First-principles data

| Crystal | Space group | System | Method | Result | expt. |
|---|---|---|---|---|---|
| hexagonal CdTe | - | As$_{Te}$ center, 1 out of 18 | r²SCAN | lattice constant a 4.608 Å; lattice constant c 7.572 Å; mean distance from the doped site to its 4 nearest neighbours 2.598 Å; change in volume per atom -1.355 % | - |
| monoclinic In₃TeSeS | Cm, no. 8 | - | PBE+D3(BJ) | lattice constant a 20.45 Å; lattice constant b 4.080 Å; lattice constant c 9.865 Å; density 5.258 g/cm³; mean distance to the nearest neighbour 2.645 Å; β of the conventional cell 116.5 ° | - |
| Ga$_{2}$InScO$_{6}$ | P3m1, trigonal | - | GGA-PBEsol | lattice constant a 3.315 Å; lattice constant c 12.16 Å | - |
| ZnRuB$_{4}$ | Pmm2, orthorhombic | - | GGA-PBE | lattice constant a 2.846 Å; lattice constant b 4.771 Å; lattice constant c 4.073 Å; density 6.295 g/cm³; mean distance to the nearest neighbour 1.897 Å; shortest distance between two atoms 1.726 Å | - |
| Pb$_{11}$AlS$_{4}$Se$_{4}$Te$_{4}$ | P3m1, trigonal | - | r²SCAN | lattice constant a 8.812 Å; lattice constant c 10.66 Å | - |
| AlBa$_{3}$As$_{3}$ | Cmce, orthorhombic | - | GGA-PBE | lattice constant a 20.09 Å; lattice constant b 6.940 Å; lattice constant c 13.44 Å | a = 19.854 Å (single crystal, 200 K, single-crystal X-ray diffraction, on the paper's own axes) |
| Nb$_{2}$LiNaO$_{6}$ | R3, rhombohedral | - | GGA-PBE | lattice constant a 5.393 Å; lattice constant c 14.00 Å | - |
| In$_{2}$CuO$_{4}$ | I4$_{1}$/amd, tetragonal | Ge$_{In}$ center, 1 out of 8 | GGA-PBEsol | lattice constant a 6.264 Å; lattice constant c 8.847 Å; mean distance from the doped site to its 6 nearest neighbours 1.952 Å; change in volume per atom -1.927 % | - |
| Ge$_{2}$InSbTe$_{5}$ | P3m1, trigonal | - | rev-vdW-DF2 | lattice constant a 4.235 Å; lattice constant c 17.26 Å | - |
| Al$_{3}$Pt$_{2}$ | P$\bar{3}$m1, trigonal | - | GGA-PBEsol | lattice constant a 4.202 Å; lattice constant c 5.187 Å | a = 4.208, c = 5.172 Å (Ni2Al3 type) |
| CrCuS$_{2}$ | R3m, rhombohedral | - | GGA-PBE | lattice constant a 3.524 Å; lattice constant c 18.38 Å | a = 3.485, c = 18.719 Å (300 K, synchrotron powder diffraction) |
| Mg$_{2}$SSe | R$\bar{3}$m, rhombohedral | - | GGA-PBEsol | lattice constant a 3.757 Å; lattice constant c 18.41 Å; density 3.533 g/cm³; mean distance to the nearest neighbour 2.640 Å; shortest distance between two atoms 2.622 Å | - |
| hcp Ag | - | - | r²SCAN | lattice constant a 2.904 Å; lattice constant c 4.755 Å; density 10.31 g/cm³; mean distance to the nearest neighbour 2.904 Å; shortest distance between two atoms 2.904 Å | a = 2.93, c = 4.79 Å (diffraction); Ag (Fm-3m): density 10.5 g/cm³ (bulk) |
| GaInS$_{2}$ | R3m, rhombohedral | Sn$_{Ga}$ center, 1 out of 7 | PBE+D3(BJ) | lattice constant a 3.776 Å; lattice constant c 23.61 Å; mean distance from the doped site to its 4 nearest neighbours 2.691 Å; change in volume per atom 2.636 % | - |
| MgSiO$_{3}$ | Imm2, orthorhombic | Al$_{Si}$ center (site 1 of 2), Al doping level: 16.7% | GGA-PBE | lattice constant a 2.840 Å; lattice constant b 10.78 Å; lattice constant c 5.896 Å; mean distance from the doped site to its 6 nearest neighbours 1.898 Å; change in volume per atom 1.760 % | - |
| ZnMgO$_{2}$ | P$\bar{4}$m2, tetragonal | - | GGA-PBE | lattice constant a 3.282 Å; lattice constant c 4.548 Å; density 4.125 g/cm³; mean distance to the nearest neighbour 1.991 Å; mean distance from Mg to its 4 nearest neighbours 1.986 Å | - |
| Co$_{3}$RuSi$_{4}$ | R3, rhombohedral | Al$_{Si}$ center (next to 6 Co, 1 Ru and 6 Si), Al doping level: 12.5% | GGA-PBEsol | lattice constant a 6.315 Å; lattice constant c 7.891 Å; mean distance from the doped site to its 13 nearest neighbours 2.604 Å; change in volume per atom 1.058 % | - |
| Mo$_{3}$GeSi$_{5}$ | Fmm2, orthorhombic | - | r²SCAN | lattice constant a 4.558 Å; lattice constant b 13.67 Å; lattice constant c 7.877 Å | - |
| ZnNi$_{3}$Fe$_{2}$ | P4/mmm, tetragonal | - | GGA-PBEsol | lattice constant a 2.519 Å; lattice constant c 20.81 Å | - |
| LuRu2Si2 | I4/mmm | - | GGA-PBE | lattice constant a 4.157 Å; lattice constant c 9.479 Å | a = 4.131, c = 9.411 Å (diffraction) |
| NiPt$_{2}$CoSi$_{4}$ | Pm, monoclinic | Pd$_{Ni}$ center, 1 out of 4 | GGA-PBE | lattice constant a 5.364 Å; lattice constant b 3.479 Å; lattice constant c 5.930 Å; mean distance from the doped site to its 10 nearest neighbours 2.622 Å; change in volume per atom 1.287 % | - |
| NaCl | - | Br$_{Cl}$ center, 1 out of 27 | GGA-PBEsol | lattice constant a 5.623 Å; mean distance from the doped site to its 6 nearest neighbours 2.882 Å; change in volume per atom 0.710 % | - |
| SnGe$_{2}$ | P3m1, trigonal | - | r²SCAN | lattice constant a 4.234 Å; lattice constant c 10.38 Å | - |
| Te-I | - | - | PBE+D3(BJ) | lattice constant a 4.314 Å; lattice constant c 5.966 Å | a = 4.456, c = 5.927 Å (A8, 298 K) |